post-perovskite CaRhO3: theory against experiment

Debye temperature. Calculations give 573 K with r²SCAN. Experiment gives 524 K (calorimetric, heat capacity).